First-principles data

| compound | symmetry | case | theory | remark | result | observed |
|---|---|---|---|---|---|---|
| NiFe7B4 | Cmm2 | - | r2SCAN meta-GGA | - | average DOS within approximately ±0.4 eV of the Fermi level 0.488 states/eV per atom; spin polarization near EF -40.98 %; maximum spin magnetic moment on a single atom 2.434 μB | - |
| ordered Co2Si0.25Ge0.75 | P-6m2 | P = 2.5 GPa | DFT (PBEsol) | - | mean atomic volume 10.8 Å³/atom | - |
| ordered AlSb0.75As0.25 | P-43m | in the unit cell of Ga4Sb3As | DFT-LDA | - | calculated electronic band gap 0.83 eV | - |
| FeCo2F9 | P1 | - | r2SCAN meta-GGA | - | net magnetization 0.00 μB per atom | - |
| β-quartz silicon(IV) oxide | - | - | PBE0@PBE | - | calculated direct gap Eg,dir 8.415 eV | SiO2 (P42/mnm): optical gap 8.75 eV (single crystal, 290 K, optical absorption threshold) |
| ordered BiTa0.5Nb0.5O4 | Pm | - | DFT (PBEsol) | - | minimum distance from Ta to its nearest neighbors 1.900 Å; longest Ta–neighbour distance in the first coordination sphere 2.100 Å | - |
| SnSiGe | Cm | - | DFT (PBE) | - | heat of formation 0.08 eV per atom | - |
| SrFeO2 | P4/mmm | under biaxial strain of +0.8% in the (001) plane | PET-OMat-S (machine-learned potential) | - | mean atomic volume 14.5 Å³/atom | unstrained SrFeO2 (P4/mmm): volume 13.84 Å³/atom (diffraction) |
| InAl2 | P-3m1 | - | PET-MAD-S 1.6 (machine-learned potential) | - | heat of formation 0.15 eV per atom | - |
| body-centered tetragonal indium metal | - | - | r2SCAN meta-GGA | - | average DOS within approximately ±0.2 eV of the Fermi level 0.423 states/eV per atom; mean Fermi velocity ⟨vF⟩ 15.75 10⁵ m/s | - |
| Al3PAs2 | I-4m2 | under uniaxial strain of -1.5% in the [100] direction | GFN1-xTB (tight binding) | - | strain energy Es 1.375 meV per atom; uniaxial stress (+ tensile, − compressive) -1.370 GPa | - |
| TaTi3Si4 | Pmmm | - | revTPSS | doubtful: it includes the strain energy of another functional's geometry | heat of formation -0.58 eV per atom | - |
| Sn3Si2GeSe12 | P2 | P = 2.5 GPa | DFT (PBE) | - | a 7.505 Å; cell length b 6.198 Å; unit cell dimension c 10.42 Å; crystallographic density Dx 4.909 g/cm^3; mean nearest-neighbour (NN) spacing 2.386 Å; average first-shell bond length around the Se site 2.590 Å | - |
| MoCoSi4 | R-3m | P = 1.5 GPa | LAK | - | average DOS within approximately ±0.2 eV of the Fermi level 0.310 states/eV per atom | - |
| 2H-tungsten(IV) selenide | P6_3/mmc | under biaxial strain of +3% in the (0001) plane | PET-MAD-S 1.6+D3(BJ) (machine-learned potential) | - | lowest optical phonon frequency at Γ (imaginary shown as negative) 12.95 cm⁻¹ | - |
| CsLaMoO5 | P4/nmm | - | DFT (PBEsol) | - | calculated electronic band gap 3.06 eV | - |
| ZnCoTe2 | Pmmm | in the unit cell of ZnMnTe2 | DFT (PBEsol) | - | net magnetization 0.00 μB per atom | - |
| CeZn5 | P6/mmm | under biaxial strain of -1.2% in the (11-20) plane | RPBE+D3 | - | net magnetization 0.12 μB per atom | - |
| ordered WS0.5Se0.5Te | P3m1 | under biaxial strain of -3% in the (0001) plane | rev-vdW-DF2 | - | directional harmonic mean hole mass ⟨1/mh*⟩⁻¹ 1.400 m0; strain energy Es 26.91 meV per atom; mean in-plane stress σ∥ (positive = tensile) -6.753 GPa | - |
| Cd2ZnSe3 | I-4m2 | under biaxial strain of -2% in the (001) plane | MACE-MPA-0+D3(BJ) (machine-learned potential) | - | strain energy Es 2.599 meV per atom; mean in-plane stress σ∥ (positive = tensile) -0.809 GPa | - |
| ordered CdS0.125Te0.875 | Pmmm | - | DFT (PBEsol) | - | mean atomic volume 26.2 Å³/atom | - |
| GeBi3SbTe7 | P3m1 | - | rev-vdW-DF2 | - | directional harmonic mean hole mass ⟨1/mh*⟩⁻¹ 0.084 m0 | - |
| BaGa2H2 | P-3m1 | under uniaxial strain of -1.5% in the [0001] direction | DFT (PBEsol) | - | lowest optical phonon frequency at Γ (imaginary shown as negative) 104.9 cm⁻¹ | - |
| Co3Ni4Cu | P3m1 | - | DFT (PBEsol) | - | mean atomic volume 10.5 Å³/atom | - |
| AlB2-type hafnium diboride | P6/mmm | - | DFT (PBE) | - | mean atomic volume 9.9 Å³/atom | volume 9.90 Å³/atom (diffraction) |
| Ge2COS | Cc | +1.5% biaxial strain in the (001) plane, other dimensions held | DFT (PBE) | - | electron effective mass m* 0.37 m0 | - |
| BaPbTeSe | R3m | -0.5% uniaxial strain along [0001] | DFT (PBE) | - | mean atomic volume 36.5 Å³/atom | - |
| nickel dichloride (NiCl2) | - | 2D sheet, biaxial in-plane strain ε = +1.2% | PBE+U | - | maximum spin magnetic moment on a single atom 1.705 μB; strain energy Es 1.968 meV per atom; mean in-plane stress (σxx + σyy)/2 (negative in compression) 0.706 N/m | - |
| La3YO6 | R-3 | under biaxial strain of -1% in the (0001) plane | HSE06@PBE | - | calculated direct gap Eg,dir 5.641 eV | - |
| ordered Ga0.75Al0.25P | P3m1 | under uniaxial strain of +2% in the [0001] direction | MACE-MPA-0 (machine-learned potential) | - | mean atomic volume 21.2 Å³/atom | - |
| Hf3NbC4 | Pm-3m | - | DFT (PBE) | without LO-TO splitting | maximum zone-center phonon frequency (no LO-TO splitting) 583 cm⁻¹ | - |
| titanium(IV) oxide (TiO2) | P4_2/nmc | - | GW (G₀W₀@PBE) | - | calculated direct gap Eg,dir 3.888 eV | TiO2 (anatase, I41/amd): smallest direct gap 3.98 eV (experiment quoted from earlier work) |